First-principles data

[DFT-LDA] scheelite strontium tungsten oxide in I41/a, -4.5% biaxial strain parallel to (001): calculated lowest direct band-gap energy E_dir = 4.480 eV
[PBEsol0] Ga4SeS5, two-dimensional crystal, using the Sc4SeS5 cell parameters: calculated lowest direct band-gap energy E_dir = 3.784 eV
[GW (G0W0@PBEsol)] MgZn3O4 in P3m1: calculated lowest direct band-gap energy E_dir = 2.551 eV; vs lab value: MgZn3O4 (alloy, P63mc): band gap 3.83 eV (film, optical absorption)
[PBEsol0] SnGe3S2Se2 in Pm, uniaxial strain ε = +2.4% along [010]: calculated lowest direct band-gap energy E_dir = 2.042 eV